Simulation summary

Crystal; Space group; System; Functional; Remark; Result; measured
Co2PdPt5; I4/mmm; +1.2% uniaxial strain along [001]; EAM (force field); without LO-TO splitting; highest phonon wavenumber at q = 0 (without LO–TO splitting) 230 cm-1; -
Te2As2S; R-3m; -; r²SCAN+D3(BJ); without LO-TO splitting; highest phonon wavenumber at q = 0 (without LO–TO splitting) 237 cm-1; -
TiO2; C2/m; -; DFT (r2SCAN); -; mean atomic volume 11.7 Å³/atom; TiO2 (P42/mnm): volume 10.39 Å³/atom (diffraction)
SnHg2TeSSe; P21; at 1 GPa; DFT-PBEsol; -; softest optical mode frequency at q = 0 (negative if unstable) 16.43 cm-1; -
RuNiGe2; P4/mmm; -; DFT-PBEsol; -; "directionally averaged resistivity–mean free path product 10.61 10⁻¹⁶ Ω m²; basal-plane ρλ 9.625 10⁻¹⁶ Ω m²; bulk resistivity × MFP, c direction 13.36 10⁻¹⁶ Ω m²; ν_VRH 0.388; isotropic aggregate V_P 5.130 km s⁻¹; isotropic aggregate V_S 2.192 km s⁻¹"; -
Pt9Al2Ga; P-3m1; -; DFT (r2SCAN); -; formation energy from the elements -0.63 eV per atom; -
GaAl2PSb2; P3m1; -; PET-OMAD-S (machine-learned potential); -; "elastic constant C44 25.91 GPa; ν_VRH 0.281; Vickers hardness H_V from an empirical formula 4.324 GPa; isotropic aggregate V_P 4.713 km s⁻¹; isotropic aggregate V_S 2.599 km s⁻¹; Debye temperature (elastic) 291.1 K"; -
Y2Rh2Cu; Immm; -; DFT (LDA); -; calculated E_gap 0.00 eV; -
BSb; F-43m; -; DFT (r2SCAN); -; mean atomic volume 18.2 Å³/atom; -
K3NaC4N4; Fmm2; -; DFT-PBEsol; -; highest zone-center phonon frequency of the computed cell 2107 cm-1; -
RbAgSb2S4; C2; -; DFT (r2SCAN); -; formation energy from the elements -0.52 eV per atom; -
Sc2SbBi; P63/mmc; at 2 GPa; DFT (r2SCAN); -; "unit cell dimension a 4.167 Å; lattice parameter c 13.71 Å; theoretical density 6.778 g/cm^3; mean NN distance 2.933 Å; smallest first-neighbour distance of bismuth 2.996 Å; longest Bi–neighbour distance in the first coordination sphere 2.996 Å"; -
PbScO2F; P21/m; -; hybrid DFT (HSE06); without LO-TO splitting; highest phonon wavenumber at q = 0 (without LO–TO splitting) 567 cm-1; -
Cs2ZnCl2Br2; I4/mmm; -; WC; -; "G_VRH 6.92 GPa; E_Hill 18.25 GPa; elastic constant C11 37.17 GPa; elastic constant C12 11.72 GPa; elastic constant C13 7.78 GPa"; -
HfZrTiN3; P-3m1; -; DFT-PBEsol; without LO-TO splitting; highest phonon wavenumber at q = 0 (without LO–TO splitting) 558 cm-1; -
LaLuCu2O2Te2; P4mm; -; MACE-MPA-0+D3(BJ) (machine-learned potential); -; softest optical mode frequency at q = 0 (negative if unstable) 41.64 cm-1; -
Dy2CuAu; Fm-3m; +3% shear strain between [110] and [001]; optPBE-vdW; -; magnetization M 2.32 μ_B/atom; -
Pd2PtSn; P4/mmm; -4.5% biaxial strain in the (001) plane, other dimensions held; MACE-MPA-0 (machine-learned potential); -; softest optical mode frequency at q = 0 (negative if unstable) 115.7 cm-1; -
Be2ZnSe3; Cc; +2.4% biaxial strain in the (001) plane; PBEsol+D3(BJ); -; calculated E_gap 2.44 eV; -
TiPtCuZn; I-4m2; -; DFT (LDA); doubtful: it includes the strain energy of another functional's geometry; formation energy from the elements -0.50 eV per atom; -
HgZn4SSe4; R3m; +0.5% biaxial strain in the (10-10) plane; hybrid DFT (HSE06); -; "calculated E_g^dir 1.140 eV; E_strained − E_unstrained 0.394 meV atom⁻¹; half-trace of the in-plane stress tensor (compression negative) 0.532 GPa"; -
AgCaScF6; P3; -; DFT-PBEsol; -; formation energy from the elements -3.23 eV per atom; -
NaInSnO4; I-4; -; DFT-PBEsol; -; formation energy from the elements -1.46 eV per atom; -
ScZrSi2As2; P4mm; -; DFT (LDA); -; softest optical mode frequency at q = 0 (negative if unstable) 85.06 cm-1; -
Au2In2PbSb; R3m; -; DFT-PBEsol; without LO-TO splitting; highest phonon wavenumber at q = 0 (without LO–TO splitting) 127 cm-1; -
Zn2Cd4SeTe5; P3m1; +3% biaxial strain in the (0001) plane, other dimensions held; hybrid DFT (HSE06); -; calculated E_gap 1.26 eV; -
AlSeCl; P-1; -; r²SCAN+D3(BJ); -; highest zone-center phonon frequency of the computed cell 560.2 cm-1; -
ordered P2Se0.5S0.5; P-1; -; r²SCAN+D3(BJ); -; formation energy from the elements -0.03 eV per atom; -
Sr3GeO5; P-43m; at 10 GPa; hybrid DFT (HSE06); -; calculated E_gap 4.08 eV; -
La2RhSe; R-3m; -; SOGGA; -; formation energy from the elements -1.20 eV per atom; -
BaSrFe4P2As2; Amm2; -; r²SCAN-L; -; formation energy from the elements -0.65 eV per atom; -
TaV5N3; Cm; -; DFT-PBEsol; -; compression modulus 288 GPa; -